Simulation summary

crystal; symmetry; system; theory; remark; result; measured
tetragonal Ba₂TiSnO₆; #123; (001)-plane biaxial strain: +2%, cell clamped out of plane; AM05; -; theoretical bandgap 1.71 eV; -
rhombohedral Pb₅Zr₃Sn₂O₁₅; #160; -; MACE-MPA-0 (machine-learned potential); -; "C44 19.85 GPa; Poisson's ratio (Voigt–Reuss–Hill average) 0.345; speed of sound (longitudinal, polycrystalline) 4.545 km/s; vt (polycrystal) 2.208 km/s; θD^el 299.8 K"; -
rhombohedral ordered GaP₀.₆As₀.₄; #160; -; PET-OMAD-S (machine-learned potential); -; formation enthalpy -0.36 eV per atom; -
trigonal Nb₂W₂S₇Se; #156; -1.5% strain applied along the [1-100] axis; MS2; -; theoretical bandgap 0.00 eV; -
BiInSb2Te6; -; sheet, +1.2% biaxial strain in its plane; PBEsol; -; theoretical bandgap 0.41 eV; -
trigonal SiC; #156; -; GFN1-xTB (tight binding); -; electron effective mass 0.60 m0; SiC (6H, P63mc): electron mass 0.61 m_e
tetragonal Sr₂MoCrO₆; #123; (001)-plane biaxial strain: +2%, cell clamped out of plane; LDA; not the ground state; net magnetic moment μ 0.21 μB/atom; -
rhombohedral MgCdSSe; #160; -; PET-OMat-S (machine-learned potential); -; atomic volume 20.9 A^3/atom; -
ZrCo2; Fd-3m; -; r²SCAN; -; near-Fermi-level density of states (DOS, window half-width ≈ 0.2 eV) 1.184 states/eV per atom; -
trigonal ReSSe; #156; -; PBE+D3(BJ); -; formation enthalpy -0.24 eV per atom; -
CdZnSeTe; R3m; +1.6% biaxial strain in the (0001) plane, other dimensions held; Stillinger-Weber (force field); -; lowest optical phonon frequency at Γ (imaginary shown as negative) 68.44 cm-1; -
tetragonal perovskite BaTiO₃; -; under biaxial strain of +3% in the (110) plane; MACE-MPA-0+D3(BJ) (machine-learned potential); -; atomic volume 13.6 A^3/atom; unstrained BaTiO3 (P4mm): volume 12.81 Å³/atom (298 K, diffraction)
TaSbO5; Amm2; -0.8% uniaxial strain along [010]; SevenNet-l3i5 (machine-learned potential); -; atomic volume 14.1 A^3/atom; -
Mn6IrNiN2; P4/mmm; at 2.5 GPa; LDA; -; volume change -0.732 %; -
monoclinic ordered PtGe₀.₂₅Si₀.₇₅; #6; under biaxial strain of +1% in the (010) plane; WC; -; near-Fermi-level density of states (DOS, window half-width ≈ 0.2 eV) 0.239 states/eV per atom; -
tetragonal Zn₃SeTe₂; #119; -; HSE06; -; theoretical bandgap 2.11 eV; -
Ba4Cu2O3Se3; Cm; -; r2SCAN+D4; -; formation enthalpy -1.78 eV per atom; -
Ni2Cl3Br; C2/m; +1% biaxial strain in the (001) plane; rev-vdW-DF2; -; "hole effective mass (harmonic mean over directions) 1.095 m0; largest atomic spin magnetic moment 1.428 μB; E_strained − E_unstrained 1.124 meV per atom; average in-plane stress (σxx + σyy)/2 (tensile > 0) 1.101 GPa"; -
hexagonal Nb₂MoN₃; #187; -; PBE; doubtful: it includes the strain energy of another functional's geometry; formation enthalpy -0.86 eV per atom; -
cubic Na₂TiCl₆; #225; -; PET-MAD-S 1.6 (machine-learned potential); -; lowest optical phonon frequency at Γ (imaginary shown as negative) -85.58 cm-1; -
HfTiTe6; -; sheet; PBE; -; near-Fermi-level density of states (DOS, window half-width ≈ 0.2 eV) 0.375 states/eV per atom; -
tetragonal RbGeBr₂I; #123; at 2 gigapascals; PET-MAD-S 1.6 (machine-learned potential); -; atomic volume 33.3 A^3/atom; -
rock-salt LiCl; -; under biaxial strain of -1% in the (001) plane; PBEsol; -; "crystallographic density Dx 2.197 g/cc; mean nearest-neighbour (NN) spacing 2.507 Å; shortest Cl–neighbor distance in the first coordination shell 2.507 Å; longest center-to-vertex distance in the Cl coordination polyhedron 2.549 Å; out-of-plane strain ε⊥ for the (001) orientation 0.678 %"; unstrained LiCl (cubic, Fm-3m): density 2.07 g/cm³ (298 K)
Na2CoAlO4; C2/m; -; PBE; -; hole effective mass (harmonic mean over directions) 4.611 m0; -
cubic SnS₂; #227; +1.6% strain applied along the [111] axis; PET-OMat-S+D3(BJ) (machine-learned potential); -; atomic volume 23.2 A^3/atom; -
Ce2GaSb4As; I4mm; -2.4% biaxial strain in the (001) plane; r²SCAN; -; out-of-plane strain ε⊥ for the (001) orientation 3.394 %; -
rhombohedral ordered In₀.₅Al₀.₅Bi; #166; -; LDA; -; lowest optical phonon frequency at Γ (imaginary shown as negative) 57.52 cm-1; -
NaAs; P212121; at 4 GPa; PBEsol; -; electron effective mass 0.25 m0; -
NbZrS2Te2; -; sheet, +1.2% biaxial strain in its plane; r²SCAN; -; "mean nearest-neighbour (NN) spacing 2.622 Å; distance between the outermost atomic planes 3.788 Å; shortest Zr–neighbor distance in the first coordination shell 2.567 Å; longest center-to-vertex distance in the Zr coordination polyhedron 2.567 Å"; -
BiSb₅Te₉; -; two-dimensional structure, uniaxial strain of -1% in the sheet plane, transverse to the shortest primitive vector; HSE06@PBE; -; ionisation energy 5.24 eV; -
orthorhombic KYSn₂O₆; #38; initial space group Cm; HSE06@PBE; -; theoretical bandgap 3.19 eV; -
hcp Zn; #194; -1% strain applied along the [0001] axis; PBEsol; without LO-TO splitting; maximum zone-center phonon frequency (no LO-TO splitting) 159 cm-1; unstrained Zn (hcp, P63/mmc): highest zone-centre phonon 4.57 THz (80 K, Γ3+ mode)